Computed values

Crystal	Space group	Case	measured	Functional	Calculated VBM–CBM gap [eV]
As1 Ga3 P2 (100)	I$\bar{4}$m2	7.7 Å thin film	-	HSE06@PBE	1.73
Ga3 Se1 Te2	Cm	2D slab, 2 ML	Ga3 Se1 Te2 (alloy, C2/m): band gap = 1.78 eV (nanostructure, room-temperature photoluminescence)	DFT-LDA	1.09
L12 AgPt$_3$	Pm$\bar{3}$m	-	-	rev-vdW-DF2	0.00
Mo1 S4 W1	Pmma	2D slab, thickness 1 layer	Mo1 S4 W1 (alloy, P63/mmc): optical gap = 1.87 eV (1 layer, reflectance contrast at room temperature)	HSE06 hybrid DFT	2.34